1. Zr2TaC2 in C2/c, neutral zirconium self-interstitial (Zr_{i}), 30 atoms per supercell: DFT-HSE06 near-Fermi-level density of states (DOS, window half-width ≈ 0.4 eV) 0.283 states/eV per atom
2. Ti2In3 in P4/m, tantalum incorporated on the titanium sublattice (Ta_{Ti}), substituted fraction x = 1/12: MACE-MPA-0 (machine-learned potential) substitution energy 0.91 eV
3. FeIr7 in Fm-3m, neutral H interstitial, 32-atom cell: DFT-r2SCAN near-Fermi-level density of states (DOS, window half-width ≈ 0.4 eV) 0.800 states/eV per atom, degree of spin polarisation around EF -0.51 %, net spin magnetic moment per cell 0.127 μB, largest atomic spin magnetic moment 3.411 μB
4. ScTi2Ru3 in P4/mmm: PET-MAD-S 1.6 (machine-learned potential) (remark: without LO-TO splitting) highest optical phonon frequency at Γ 357 1/cm
5. TiIn3 in I4/mmm, (100) surface, 8.3 Å film: DFT (LDA) work function φ 4.48 eV
6. Cs2HgI4 in P2_1: DFT-HSE06 computed largest gap near EF 2.958 eV, computed ε(lowest unoccupied) − ε(highest occupied) 2.958 eV
7. Cu2HfS2Se(001) surface in C2/m, slab thickness = 6.6 Å: DFT-HSE06 computed Eg (direct) 1.529 eV
8. Y3ZrO in Pm-3m, neutral yttrium self-interstitial (Y_{i}), relative to the pure elements, supercell of 40 atoms: SevenNet-0 (machine-learned potential) E_form 2.83 eV
9. ordered Mo0.5W0.5Pt2 in C2/m: LDA (VWN) near-Fermi-level density of states (DOS, window half-width ≈ 0.4 eV) 0.561 states/eV per atom
10. cubic perovskite SrFeO3, tin incorporated on the iron sublattice (Sn_{Fe}), substituted fraction x = 1/7: DFT-HSE06 (remark: doubtful: the cells may differ in a second way, such as a distortion that only some of them made, so their differences needn't come from the stated change) substitution energy -0.83 eV
11. SrAg6F8 in R-3: DFT-PBEsol lattice parameter along the a axis 9.180 Å, unit-cell parameter c 9.413 Å
12. ScNbC2(11-20) surface in P6_3/mmc, slab thickness = 8.0 Å: r²SCAN+rVV10 (remark: doubtful: it includes the strain energy of another functional's geometry) surface energy γ 3.09 J/m^2
13. CuHgSI(010) surface in Pna2_1, slab thickness = 12.5 Å: DFT-PBEsol E_vac − E_VBM 5.13 eV
14. Ba2WO5 in Pnma, lithium incorporated on the tungsten sublattice (Li_{W}), substituted fraction x = 1/4: DFT-HSE06 computed largest gap near EF 2.351 eV, computed ε(lowest unoccupied) − ε(highest occupied) 1.185 eV, net spin magnetic moment per cell 1 μB, largest atomic spin magnetic moment 0.541 μB; vs lab value: undoped Ba2WO5 (Pnma): band gap 3.9 eV (powder, UV-vis diffuse reflectance)
15. A15 Mo3Ir, tin incorporated on the iridium sublattice (Sn_{Ir}), substituted fraction x = 1/8: DFT-HSE06 near-Fermi-level density of states (DOS, window half-width ≈ 0.4 eV) 0.807 states/eV per atom
16. ordered Zr0.5Ti0.5Se2 in C2/m, nanosheet, 2 monolayers: mBEEF E_vac − E_CBM 5.61 eV
17. PtAuCuIn(100) surface in I-4m2, slab thickness = 8.0 Å: DFT-HSE06 near-Fermi-level density of states (DOS, window half-width ≈ 0.2 eV) 0.291 states/eV per atom
18. Rb2KAt3 in P-3m1: PET-MAD-S 1.6 (machine-learned potential) ΔEf -1.56 eV/atom
19. BeP2 in C2/c: DFT-r2SCAN lattice parameter along the a axis 10.05 Å, cell length b 10.05 Å, unit-cell parameter c 7.916 Å, density 2.487 g/cc, ⟨dNN⟩ 2.144 Å, ∠(a, c) of the conventional cell 108.4 degrees; vs lab value: BeP2 (phase not stated): density 2.49 g/cm³
20. Y2Sc4AsS5 in P1: DFT-r2SCAN average distance d_avg from Y to the 6 nearest atoms 2.736 Å
21. Ta2GaC MAX phase in P6_3/mmc, molybdenum incorporated on the tantalum sublattice (Mo_{Ta}), substituted fraction x = 1/16: r²SCAN+rVV10 near-Fermi-level density of states (DOS, window half-width ≈ 0.4 eV) 0.341 states/eV per atom
22. LaAuZn2Si(100) surface in Imm2, slab thickness = 12.7 Å: BEEF-vdW near-Fermi-level density of states (DOS, window half-width ≈ 0.2 eV) 0.483 states/eV per atom
23. Au4In3Sb3 in P3m1, neutral vacancy on the gold sublattice (V_{Au}) (site 1 of 4), 30 atoms per supercell: DFT-r2SCAN average outward movement of the atoms coordinating the defect site -0.080 Å, maximum host-atom displacement 0.389 Å
24. Be2Nb3 in P4/mbm, V substituting for Nb (12-fold site), 1 in 18: DFT-HSE06 (remark: doubtful: it includes the strain energy of another functional's geometry) substitution energy 0.27 eV